First-principles data

trigonal Rb2YScS4 in P-3m1, no. 164 was studied in SCAN+rVV10, where its volume equals 25 Å3/atom.
Within PBEsol, Cu2O in Pn-3m (+1.5% uniaxial strain along [111]) is found to have a volume of 13 Å3/atom. Measurements on unstrained Cu2O (Pn-3m) find a volume of 12.97 Å³/atom (diffraction).
Within PBEsol, infinite-layer SrCuO2 in P4/mmm, no. 123 is found to have a lowest Γ-point phonon frequency excluding acoustic modes (imaginary reported as negative) of 147.0 cm^-1.
cubic MgYAgCu in F-43m, no. 216 was studied in r2SCAN (remark: doubtful: two programs disagree under PBEsol), where its electrical resistivity at 300 K equals 26 μΩ·cm.
cubic Li3As in Fm-3m, no. 225 was studied in PET-MAD-S 1.6+D3(BJ) (machine-learned potential), where its formation energy from the elements equals -0.8 eV/atom. As measured, Li3As (P63/mmc) has a formation enthalpy of -340 kJ/mol.
monoclinic Ag3Zn2 in C2/m, no. 12 was studied in r2SCAN, where its N(E) within ~0.4 eV of E_F equals 0.249 states/eV per atom and its maximum zone-centre vibrational frequency of the computational cell equals 182.9 cm^-1.
Within r2SCAN+rVV10, cubic HfIr3 in Pm-3m, no. 221 is found to have a volume of 15 Å3/atom. In the lab, it shows a volume of 15.13 Å³/atom (diffraction).
cubic HgF2 in Fm-3m, no. 225 was studied in r2SCAN, where its volume equals 14 Å3/atom. As measured, it has a volume of 14.17 Å³/atom (diffraction).